Calculated properties

Within MACE-MPA-0 (machine-learned potential), K2GaInO4 (P2/m) is found to have a volume of 13.9 Å³/atom.
Within r2SCAN meta-GGA, MgPb2Sn2S5 (No. 44) is found to have a volume of 24.2 Å³/atom.
Within r2SCAN meta-GGA, ordered Sr0.5Ca1.5HgGe (No. 115) is found to have a volume of 26.4 Å³/atom.
Within r2SCAN meta-GGA, B20 PtAl (P213) is found to have a volume of 14.5 Å³/atom.
hexagonal diamond Si (P63/mmc) (-2% biaxial strain in the (11-20) plane) was studied in CAM-B3LYP, where its volume equals 19.5 Å³/atom. In experiments on unstrained Si (Fd-3m), the volume is 20.02 Å³/atom (diffraction).
Na2MgH4 (No. 139) was studied in HSE06 hybrid DFT, where its volume equals 12.3 Å³/atom.
Within vdW-DF2, SbB4P3As2 (No. 160) (at a pressure of 6 GPa) is found to have a volume of 15.4 Å³/atom.
ordered Ba0.25Ca0.75S (No. 123) (at a pressure of 2 GPa) was studied in r2SCAN+SOC, where its volume equals 25.2 Å³/atom.
Cu3AgCl4 (No. 121) ((001) biaxial strain, ε = -1.6%) was studied in HSEsol, where its volume equals 20.5 Å³/atom.
Within DFT (PBEsol), MnCo2Al3 (No. 123) is found to have a volume of 11.6 Å³/atom.
CdPbAsSb (No. 9) was studied in rVV10, where its volume equals 35.1 Å³/atom.
Within HSE06 hybrid DFT, CaCu2As2 (No. 164) is found to have a volume of 19.3 Å³/atom.
Within DFT (PBEsol), Ba5La (No. 123) is found to have a volume of 52.4 Å³/atom.
beryllium monoxide (BeO) (No. 136) was studied in DFT-LDA, where its volume equals 7.0 Å³/atom. In experiments on it, the volume is 6.97 Å³/atom (diffraction).
Ca4Sc6O13 (No. 217) was studied in DFT-LDA, where its volume equals 17.2 Å³/atom.
Within OFR2, SnTaNbO6 (No. 8) ((001) biaxial strain, ε = +1%) is found to have a volume of 14.6 Å³/atom.
magnesium monosulfide (MgS) (No. 160) was studied in r2SCAN+D4, where its volume equals 22.5 Å³/atom. Measurements on MgS (Fm-3m) find a volume of 17.61 Å³/atom (diffraction).
Within HSE03, tantalum monoboride (TaB) (No. 63) is found to have a volume of 11.2 Å³/atom. As measured, TaB (Cmcm) has a volume of 11.21 Å³/atom (diffraction).
ordered K0.4Na0.6H (No. 12) was studied in PET-MAD-S 1.6 (machine-learned potential), where its volume equals 17.1 Å³/atom.
Within N12, HfZrSi (P4/nmm) is found to have a volume of 18.6 Å³/atom.
BaInFeF6 (No. 156) was studied in DFT (PBEsol), where its volume equals 14.7 Å³/atom.
Within SevenNet-0 (machine-learned potential), YScCu2Ga2 (No. 164) (at a pressure of 6 GPa) is found to have a volume of 16.7 Å³/atom.
BaMg3La2 (No. 123) (uniaxial strain ∥ [110]: -4.5%) was studied in AM05, where its volume equals 32.0 Å³/atom.
zinc-blende beryllium monosulfide (No. 216) ((111) biaxial strain, ε = +2%) was studied in r2SCAN+D3(BJ), where its volume equals 14.8 Å³/atom.
Within HSE06 hybrid DFT, Pb4MgSe2Te3 (R3m) is found to have a volume of 30.7 Å³/atom.
Within DFT-LDA, Nb2S (No. 129) is found to have a volume of 16.2 Å³/atom.
silver(II) sulphate (AgSO4) (No. 2) ((010) biaxial strain, ε = -3%) was studied in WC, where its volume equals 13.1 Å³/atom.
Within r2SCAN+SOC, ordered Rb0.5Cs0.25K0.25AgTe (No. 12) is found to have a volume of 34.9 Å³/atom.
Within DFT-LDA, ordered Mg0.25Cd0.75Te (No. 156) is found to have a volume of 32.9 Å³/atom.
ordered Cd0.4Hg0.6S0.2Te0.8 (No. 8) was studied in HISS+SOC, where its volume equals 32.4 Å³/atom.
La2Y2O4TeSe (Amm2) was studied in SevenNet-l3i5 (machine-learned potential), where its volume equals 20.3 Å³/atom.
Within r2SCAN meta-GGA, ordered LiGeAs0.25P0.75 (No. 160) is found to have a volume of 19.3 Å³/atom.